## orthorhombic ScZnAl (Imma)
DFT-r2SCAN results
volume per atom: 17.2 A^3/atom

## trigonal PbF2 (P-3m1)
DFT-HSE06 results
volume per atom: 18.5 A^3/atom
observed: PbF2 (Fm-3m): volume = 18.02 Å³/atom (diffraction)